DFT results

With non-SCC DFTB (tight binding), we obtain for α-cristobalite silica (+2% biaxial strain in the (100) plane) a volume of 14.1 Å3/atom. Experiment gives unstrained SiO2 (P41212) a volume of 14.36 Å³/atom (301 K, diffraction).

Calculations on BaMn₂Pb₂ in No. 69 with optB88-vdW yield a total magnetic moment per atom of 1.49 Bohr magnetons per atom.

Calculations on InAl3PSb3 in R3m (-1% uniaxial strain along [11-20]) with r²SCAN yield a volume of 28.3 Å3/atom.

Calculations on YScZn₆ in No. 123 with HSE06 yield a compression modulus of 75 GPa.

With LDA, we obtain for Sb2SO6 in C2/c (remark: doubtful: it relaxed to a cell whose proportions differ from the given one's by over 8%) a me* of 0.64 m_0.

With PBEsol, we obtain for ZrN (zirconium nitride) in No. 189 a ΔEf of -1.59 eV/atom. In the lab, ZrN (Fm-3m) shows a formation enthalpy of -87 kcal/mol (298 K).

Calculations on ScTaO₄ (scandium tantalate) in No. 15 (-2.4% biaxial strain in the (001) plane) with HSE06 yield a calculated band-gap energy of 5.43 eV.

With HSE06, we obtain for Ti₂Zr₄B₃C in No. 5 a calculated band-gap energy of 0.00 eV.